First-principles data

* Sn7ZnO8 in Pmm2, -1.5% biaxial strain in the (001) plane: HSE06@PBE calculated minimum vertical band gap 1.802 eV
* ordered Ba0.8Ca0.2O in I4/mmm, No. 139, biaxially strained by +1.6% in the (100) plane: DFT (PBE) calculated minimum vertical band gap 2.248 eV
* ordered Si0.5Ge0.5 in Cm, No. 8, biaxially strained by +1.6% in the (010) plane: HSE06 hybrid DFT calculated minimum vertical band gap 1.515 eV
* ordered In0.25Ga0.75As in Amm2, No. 38, biaxially strained by +1.5% in the (001) plane: r2SCAN meta-GGA calculated minimum vertical band gap 0.275 eV; vs observed: In0.25Ga0.75As (alloy, F-43m): band gap = 1.18 eV (film, strained on GaAs, optical measurement)
* As2 Ge1 K2 in Ibam, No. 72, biaxially strained by +1% in the (001) plane: DFT (PBEsol) calculated minimum vertical band gap 0.884 eV
* As2 Se3, ultrathin sheet: HSE06+D3(BJ) calculated minimum vertical band gap 1.345 eV
* rhombohedral perovskite KNbO3, biaxially strained by -0.8% in the (0001) plane: HSE06@PBE calculated minimum vertical band gap 5.062 eV
* Au1 Li1 Te1 in Fddd, No. 70: HSE06@PBE calculated minimum vertical band gap 2.358 eV
* Al1 N1 in P-6m2, No. 187: B3LYP calculated minimum vertical band gap 3.342 eV; vs observed: Al1 N1 (F-43m): smallest direct gap = 5.93 eV (film, spectroscopic ellipsometry)
* ordered Hf0.5Zr0.5S1.5Se0.5 in P3m1, No. 156, +2% uniaxial strain parallel to [0001]: GW (G₀W₀@PBE) calculated minimum vertical band gap 2.052 eV
* N2 Si1 Zn1 in P3m1, No. 156: HSE06 hybrid DFT calculated minimum vertical band gap 2.004 eV
* zinc-blende AlAs in F-43m, +2% biaxial strain in the (111) plane, other dimensions held: GW (G₀W₀@PBE) calculated minimum vertical band gap 2.274 eV; vs observed: unstrained AlAs (zincblende, F-43m): smallest direct gap = 3.0 eV